How well do first-principles methods describe EuAg2Si2 (I4/mmm)?

### Lattice constant c
| source | value | notes |
|---|---|---|
| PBEsol | 10.48 Å | calculated |
| measured | 10.49 Å | diffraction |
| measured | 11.14 Å | diffraction |

### Volume
| source | value | notes |
|---|---|---|
| PET-OMat-S (machine-learned potential) | 19.68 Å³/atom | calculated |
| r²SCAN | 19.42 Å³/atom | calculated |
| HSE06 | 19.84 Å³/atom | calculated |
| optPBE-vdW | 19.9 Å³/atom | calculated |
| PBE | 19.61 Å³/atom | calculated |
| PBEsol+U | 19.06 Å³/atom | calculated |
| PBEsol | 18.61 Å³/atom | calculated |
| measured | 19.48 Å³/atom | diffraction |
| measured | 19.37 Å³/atom | diffraction |

### Lattice constant a
| source | value | notes |
|---|---|---|
| PBEsol | 4.209 Å | calculated |
| measured | 4.17 Å | diffraction |